Crystal & Symmetry & Theory & Result & expt. \\
\hline
ordered Cu3Ta0.5Nb0.5Se4 & F-43m, #216 & Boltzmann equation in r²SCAN & relative coherence contribution to the lattice thermal conductivity at 300 K (BTE, r2SCAN) 2.12 %; ratio of κ_L in the most conductive direction to that in the least conductive at 300 K (Boltzmann transport, r²SCAN) 1.00; worst-direction phonon thermal conductivity k_ph at 300 K (Boltzmann transport, r2SCAN) 5.76 W/(m K); mean fractional phonon linewidth ⟨Γ/ω⟩ at T = 300 K from r²SCAN 1.9 %; r2SCAN direction-averaged lattice thermal conductivity κ_L at 300 K 5.76 W/(m K) & - \\
Cu2ZnSiTe3S & Cm & Boltzmann equation in r²SCAN+rVV10 & relative coherence contribution to the lattice thermal conductivity at 300 K (BTE, r2SCAN) 1.07 %; κ_L,max/κ_L,min (r2SCAN+vdW, 300 K) 1.16; lattice thermal conductivity along the least conductive direction at 300 K (dispersion-corrected r2SCAN) 5.86 W/(m K); mean fractional phonon linewidth ⟨Γ/ω⟩ at T = 300 K from vdW-corrected r²SCAN 1.6 %; r2SCAN BTE lattice thermal conductivity at 300 K, averaged over x, y and z 6.42 W/(m K) & - \\
ZnBeSe2 & I-42d & Boltzmann equation in r²SCAN & relative coherence contribution to the lattice thermal conductivity at 300 K (BTE, r2SCAN) 0.98 %; ratio of κ_L in the most conductive direction to that in the least conductive at 300 K (Boltzmann transport, r²SCAN) 1.02; worst-direction phonon thermal conductivity k_ph at 300 K (Boltzmann transport, r2SCAN) 17.72 W/(m K); mean fractional phonon linewidth at T = 300 K from r²SCAN Boltzmann transport calculations 0.55 %; r2SCAN BTE lattice thermal conductivity at 300 K, averaged over x, y and z 17.85 W/(m K) & - \\
Cu2HgSiSe4 & Pmn21 & Boltzmann equation in r²SCAN & relative coherence contribution to the lattice thermal conductivity at 300 K (BTE, r2SCAN) 9.42 %; ratio of the largest to the smallest principal lattice thermal conductivity at 300 K calculated with r2SCAN 1.37; lowest directional κ_L at 300 K (r2SCAN) 1.04 W/(m K); mean fractional phonon linewidth ⟨Γ/ω⟩ at T = 300 K from r²SCAN 4.2 %; r2SCAN BTE lattice thermal conductivity at 300 K, averaged over x, y and z 1.22 W/(m K) & - \\
Ag2Al2SeS3 & C2 & Boltzmann equation in r²SCAN & relative coherence contribution to the lattice thermal conductivity at 300 K (BTE, r2SCAN) 17.38 %; ratio of κ_L in the most conductive direction to that in the least conductive at 300 K (Boltzmann transport, r²SCAN) 1.18; worst-direction phonon thermal conductivity k_ph at 300 K (Boltzmann transport, r2SCAN) 0.82 W/(m K); mean fractional phonon linewidth ⟨Γ/ω⟩ at T = 300 K from r²SCAN 4.4 %; r2SCAN direction-averaged lattice thermal conductivity κ_L at 300 K 0.878 W/(m K) & - \\
RbK2Au3P2 & R-3m, #166 & Boltzmann equation in r²SCAN+rVV10 & relative coherence contribution to the lattice thermal conductivity at 300 K (BTE, r2SCAN) 10.11 %; ratio of κ_L in the most conductive direction to that in the least conductive at 300 K (Boltzmann transport, r²SCAN) 1.03; worst-direction phonon thermal conductivity k_ph at 300 K (Boltzmann transport, r2SCAN) 0.76 W/(m K); mean fractional phonon linewidth at T = 300 K from r²SCAN Boltzmann transport calculations 3.74 %; r2SCAN BTE lattice thermal conductivity at 300 K, averaged over x, y and z 0.77 W/(m K) & - \\
MgScAlO4 & R3m & Boltzmann equation in r²SCAN & relative coherence contribution to the lattice thermal conductivity at 300 K (BTE, r2SCAN) 1.44 %; ratio of the largest to the smallest principal lattice thermal conductivity at 300 K calculated with r2SCAN 1.46; lowest directional κ_L at 300 K (r2SCAN) 17.93 W/(m K); mean fractional phonon linewidth ⟨Γ/ω⟩ at T = 300 K from r²SCAN 1.5 %; r2SCAN BTE lattice thermal conductivity at 300 K, averaged over x, y and z 23.46 W/(m K) & MgScAlO4 (R-3m): thermal conductivity 4.2 W/(m K) (295 K, laser flash) \\
Ge(TeO3)2 & P2_1/c, #14 & Boltzmann equation in r²SCAN & relative coherence contribution to the lattice thermal conductivity at 300 K (BTE, r2SCAN) 2.77 %; ratio of κ_L in the most conductive direction to that in the least conductive at 300 K (Boltzmann transport, r²SCAN) 2.48; worst-direction phonon thermal conductivity k_ph at 300 K (Boltzmann transport, r2SCAN) 4.57 W/(m K); mean fractional phonon linewidth at T = 300 K from r²SCAN Boltzmann transport calculations 1.30 %; r2SCAN direction-averaged lattice thermal conductivity κ_L at 300 K 7.38 W/(m K) & - \\
RbGe3As3 & Pnma, #62 & Boltzmann equation in r²SCAN & relative coherence contribution to the lattice thermal conductivity at 300 K (BTE, r2SCAN) 4.40 %; ratio of κ_L in the most conductive direction to that in the least conductive at 300 K (Boltzmann transport, r²SCAN) 12.93; worst-direction phonon thermal conductivity k_ph at 300 K (Boltzmann transport, r2SCAN) 0.35 W/(m K); mean fractional phonon linewidth at T = 300 K from r²SCAN Boltzmann transport calculations 1.60 %; r2SCAN BTE lattice thermal conductivity at 300 K, averaged over x, y and z 1.90 W/(m K) & - \\
ZnInPSe & R3m, #160 & Boltzmann equation in r²SCAN+rVV10 & relative coherence contribution to the lattice thermal conductivity at 300 K (BTE, r2SCAN) 0.47 %; ratio of κ_L in the most conductive direction to that in the least conductive at 300 K (Boltzmann transport, r²SCAN) 1.15; worst-direction phonon thermal conductivity k_ph at 300 K (Boltzmann transport, r2SCAN) 14.31 W/(m K); mean fractional phonon linewidth at T = 300 K from r²SCAN Boltzmann transport calculations 0.75 %; direction-averaged lattice thermal conductivity κ_L at 300 K from dispersion-corrected r2SCAN 15.7 W/(m K) & - \\
silicon(II) sulfide & Cmc2_1, #36 & Boltzmann equation in r²SCAN+rVV10 & relative coherence contribution to the lattice thermal conductivity at 300 K (BTE, r2SCAN) 1.00 %; κ_L,max/κ_L,min (r2SCAN+vdW, 300 K) 15.6; worst-direction phonon thermal conductivity k_ph at 300 K (Boltzmann transport, r2SCAN) 1.37 W/(m K); mean fractional phonon linewidth ⟨Γ/ω⟩ at T = 300 K from vdW-corrected r²SCAN 1.8 %; r2SCAN BTE lattice thermal conductivity at 300 K, averaged over x, y and z 12.97 W/(m K) & - \\
AgZn2GaSe2S2 & Cm, #8 & Boltzmann equation in r²SCAN+rVV10 & relative coherence contribution to the lattice thermal conductivity at 300 K (BTE, r2SCAN) 4.98 %; ratio of κ_L in the most conductive direction to that in the least conductive at 300 K (Boltzmann transport, r²SCAN) 1.69; worst-direction phonon thermal conductivity k_ph at 300 K (Boltzmann transport, r2SCAN) 1.49 W/(m K); mean fractional phonon linewidth at T = 300 K from r²SCAN Boltzmann transport calculations 2.62 %; r2SCAN BTE lattice thermal conductivity at 300 K, averaged over x, y and z 1.93 W/(m K) & - \\
ZnGaON & Pmc21 & Boltzmann equation in r²SCAN & relative coherence contribution to the lattice thermal conductivity at 300 K (BTE, r2SCAN) 0.00 %; ratio of κ_L in the most conductive direction to that in the least conductive at 300 K (Boltzmann transport, r²SCAN) 1.34; worst-direction phonon thermal conductivity k_ph at 300 K (Boltzmann transport, r2SCAN) 32.28 W/(m K); mean fractional phonon linewidth at T = 300 K from r²SCAN Boltzmann transport calculations 0.90 %; r2SCAN direction-averaged lattice thermal conductivity κ_L at 300 K 38.2 W/(m K) & - \\
pyrite-type CdSe2 & Pa-3, #205 & Boltzmann equation in r²SCAN+rVV10 & relative coherence contribution to the lattice thermal conductivity at 300 K (BTE, r2SCAN) 13.01 %; ratio of κ_L in the most conductive direction to that in the least conductive at 300 K (Boltzmann transport, r²SCAN) 1.00; worst-direction phonon thermal conductivity k_ph at 300 K (Boltzmann transport, r2SCAN) 1.71 W/(m K); mean fractional phonon linewidth at T = 300 K from r²SCAN Boltzmann transport calculations 4.30 %; r2SCAN BTE lattice thermal conductivity at 300 K, averaged over x, y and z 1.71 W/(m K) & - \\
ordered Sr0.75Ca0.25O & Imm2, #44 & Boltzmann equation in r²SCAN & relative coherence contribution to the lattice thermal conductivity at 300 K (BTE, r2SCAN) 2.00 %; ratio of κ_L in the most conductive direction to that in the least conductive at 300 K (Boltzmann transport, r²SCAN) 1.85; worst-direction phonon thermal conductivity k_ph at 300 K (Boltzmann transport, r2SCAN) 9.95 W/(m K); mean fractional phonon linewidth ⟨Γ/ω⟩ at T = 300 K from r²SCAN 2.3 %; r2SCAN BTE lattice thermal conductivity at 300 K, averaged over x, y and z 12.97 W/(m K) & - \\
chalcopyrite copper gallium ditelluride & - & Boltzmann equation in r²SCAN+rVV10 & relative coherence contribution to the lattice thermal conductivity at 300 K (BTE, r2SCAN) 1.21 %; ratio of κ_L in the most conductive direction to that in the least conductive at 300 K (Boltzmann transport, r²SCAN) 1.00; worst-direction phonon thermal conductivity k_ph at 300 K (Boltzmann transport, r2SCAN) 13.16 W/(m K); mean fractional phonon linewidth at T = 300 K from r²SCAN Boltzmann transport calculations 0.98 %; direction-averaged lattice thermal conductivity κ_L at 300 K from dispersion-corrected r2SCAN 13.17 W/(m K) & thermal conductivity 8 W/(m K) (polycrystal, 295 K, laser flash with Dulong-Petit heat capacity) \\
RbLaS2 & R-3m, #166 & Boltzmann equation in r²SCAN & relative coherence contribution to the lattice thermal conductivity at 300 K (BTE, r2SCAN) 2.29 %; ratio of κ_L in the most conductive direction to that in the least conductive at 300 K (Boltzmann transport, r²SCAN) 1.81; lowest directional κ_L at 300 K (r2SCAN) 2.01 W/(m K); mean fractional phonon linewidth at T = 300 K from r²SCAN Boltzmann transport calculations 2.27 %; r2SCAN BTE lattice thermal conductivity at 300 K, averaged over x, y and z 3.09 W/(m K) & - \\
chalcopyrite ZnSiAs2 & I-42d & Boltzmann equation in r²SCAN & relative coherence contribution to the lattice thermal conductivity at 300 K (BTE, r2SCAN) 0.72 %; ratio of κ_L in the most conductive direction to that in the least conductive at 300 K (Boltzmann transport, r²SCAN) 1.08; worst-direction phonon thermal conductivity k_ph at 300 K (Boltzmann transport, r2SCAN) 20.90 W/(m K); mean fractional phonon linewidth at T = 300 K from r²SCAN Boltzmann transport calculations 0.46 %; r2SCAN direction-averaged lattice thermal conductivity κ_L at 300 K 22.0 W/(m K) & thermal conductivity 14 W/(m K) (300 K) \\
ordered Cd0.2Zn0.8Se0.8S0.2 & Imm2, #44 & Boltzmann equation in r²SCAN & relative coherence contribution to the lattice thermal conductivity at 300 K (BTE, r2SCAN) 1.91 %; ratio of κ_L in the most conductive direction to that in the least conductive at 300 K (Boltzmann transport, r²SCAN) 1.35; worst-direction phonon thermal conductivity k_ph at 300 K (Boltzmann transport, r2SCAN) 8.19 W/(m K); mean fractional phonon linewidth at T = 300 K from r²SCAN Boltzmann transport calculations 1.17 %; r2SCAN direction-averaged lattice thermal conductivity κ_L at 300 K 9.5 W/(m K) & - \\
PtSnTe & P2_13, #198 & Boltzmann equation in r²SCAN & relative coherence contribution to the lattice thermal conductivity at 300 K (BTE, r2SCAN) 0.78 %; ratio of κ_L in the most conductive direction to that in the least conductive at 300 K (Boltzmann transport, r²SCAN) 1.00; worst-direction phonon thermal conductivity k_ph at 300 K (Boltzmann transport, r2SCAN) 9.81 W/(m K); mean fractional phonon linewidth at T = 300 K from r²SCAN Boltzmann transport calculations 0.35 %; r2SCAN BTE lattice thermal conductivity at 300 K, averaged over x, y and z 9.81 W/(m K) & - \\
SrBiO3 & R3, #146 & Boltzmann equation in r²SCAN & relative coherence contribution to the lattice thermal conductivity at 300 K (BTE, r2SCAN) 18.51 %; ratio of κ_L in the most conductive direction to that in the least conductive at 300 K (Boltzmann transport, r²SCAN) 1.21; worst-direction phonon thermal conductivity k_ph at 300 K (Boltzmann transport, r2SCAN) 2.06 W/(m K); mean fractional phonon linewidth at T = 300 K from r²SCAN Boltzmann transport calculations 4.95 %; r2SCAN BTE lattice thermal conductivity at 300 K, averaged over x, y and z 2.35 W/(m K) & - \\
NaLaSe4 & P4/nbm, #125 & Boltzmann equation in r²SCAN+rVV10 & relative coherence contribution to the lattice thermal conductivity at 300 K (BTE, r2SCAN) 10.00 %; ratio of κ_L in the most conductive direction to that in the least conductive at 300 K (Boltzmann transport, r²SCAN) 2.51; worst-direction phonon thermal conductivity k_ph at 300 K (Boltzmann transport, r2SCAN) 0.78 W/(m K); mean fractional phonon linewidth at T = 300 K from r²SCAN Boltzmann transport calculations 3.20 %; r2SCAN BTE lattice thermal conductivity at 300 K, averaged over x, y and z 1.56 W/(m K) & - \\
reidite (zirconium(IV) silicate) & I4_1/a, #88 & Boltzmann equation in r²SCAN & relative coherence contribution to the lattice thermal conductivity at 300 K (BTE, r2SCAN) 2.03 %; ratio of κ_L in the most conductive direction to that in the least conductive at 300 K (Boltzmann transport, r²SCAN) 1.50; worst-direction phonon thermal conductivity k_ph at 300 K (Boltzmann transport, r2SCAN) 12.14 W/(m K); mean fractional phonon linewidth at T = 300 K from r²SCAN Boltzmann transport calculations 0.84 %; r2SCAN BTE lattice thermal conductivity at 300 K, averaged over x, y and z 16.21 W/(m K); isotropically averaged lattice contribution to the thermal conductivity for a crystallite size of 20 nm at 300 K (DFT, r2SCAN) 5.99 W/(m K) & ZrSiO4 (zircon, I41/amd): thermal conductivity 5 W/(m K) (ceramic) \\
ordered Mg0.5Cd0.5Te & P-4m2, #115 & Boltzmann equation in r²SCAN & relative coherence contribution to the lattice thermal conductivity at 300 K (BTE, r2SCAN) 0.72 %; ratio of κ_L in the most conductive direction to that in the least conductive at 300 K (Boltzmann transport, r²SCAN) 1.16; worst-direction phonon thermal conductivity k_ph at 300 K (Boltzmann transport, r2SCAN) 5.38 W/(m K); mean fractional phonon linewidth at T = 300 K from r²SCAN Boltzmann transport calculations 1.18 %; r2SCAN direction-averaged lattice thermal conductivity κ_L at 300 K 5.93 W/(m K) & - \\